Calculations on As on the Bi site in hexagonal BiC3Ti4 (space group P63/mmc) (As doping level: 25%) with r2SCAN yield a lattice constant a of 3.167 Å, a lattice constant c of 23.19 Å, a mean distance from the doped site to its 12 nearest neighbours of 2.889 Å and a change in volume per atom of -2.445 %.

Calculations on Se on the Cl site in orthorhombic Ba3Cl2Si (space group Immm) (substitution level 1/10) with r2SCAN yield a lattice constant a of 4.788 Å, a lattice constant b of 6.547 Å, a lattice constant c of 14.00 Å, a mean distance from the doped site to its 6 nearest neighbours of 3.296 Å and a change in volume per atom of 0.187 %.

Calculations on Fe on the Mn site in cubic AlMn4W (space group F-43m) (substitution level 1/16) with PBEsol yield a lattice constant a of 6.573 Å, a mean distance from the doped site to its 6 nearest neighbours of 2.332 Å and a change in volume per atom of 0.055 %.

Calculations on Ir substituting for Zr in ZrO2 (space group P42/nmc) (1 in 16) with HSE06 yield a lattice constant a of 3.591 Å, a lattice constant c of 5.228 Å, a mean distance from the doped site to its 4 nearest neighbours of 1.987 Å and a change in volume per atom of 0.696 %.

With r2SCAN, we obtain for tetragonal CoGeMg (space group P4/nmm) a lattice constant a of 3.855 Å and a lattice constant c of 6.119 Å. In experiments on it, a = 3.896, c = 6.193 Å (X-ray diffraction).

With HSE06, we obtain for Se on the Cl site (site 1 of 2) in tetragonal Cl5FRb2Re (space group I4mm) (substitution level 1/20) a lattice constant a of 7.275 Å, a lattice constant c of 9.759 Å, a mean distance from the doped site to its nearest neighbour of 2.217 Å and a change in volume per atom of 0.344 %.

With r2SCAN, we obtain for Ba2GeBi2 (space group C2/m) a lattice constant a of 13.08 Å, a lattice constant b of 4.640 Å, a lattice constant c of 13.32 Å, a density of 6.760 g/cm³, a mean distance to the nearest neighbour of 3.053 Å and a β of the conventional cell of 111.5 °.

Calculations on orthorhombic NbSe8W3 (space group Imm2) with r²SCAN+rVV10 yield a lattice constant a of 3.343 Å, a lattice constant b of 26.02 Å and a lattice constant c of 5.789 Å.

Calculations on a (0001) film of MnPt2Ni9 (about 12 Å thick ({111} on the underlying cubic axes)) with PBEsol yield a lattice constant a of 5.055 Å, a mean distance to the nearest neighbour of 2.486 Å and a height between the outermost atoms of 10.31 Å.

With r2SCAN, we obtain for tetragonal AsLa2O2SbZn2 (space group P4mm) a lattice constant a of 4.158 Å and a lattice constant c of 9.363 Å.

Calculations on Mg on the In site in cubic Ag4BiIn (space group F-43m) (substitution level 1/4) with r2SCAN yield a lattice constant a of 7.938 Å, a mean distance from the doped site to its 16 nearest neighbours of 3.298 Å and a change in volume per atom of -0.673 %.

With r2SCAN, we obtain for Au substituting for Cd (site 1 of 2) in Cd2HgSe3 (space group R3) (1 in 8) a lattice constant a of 7.484 Å, a lattice constant c of 21.33 Å, a mean distance from the doped site to its 4 nearest neighbours of 2.584 Å and a change in volume per atom of -1.065 %.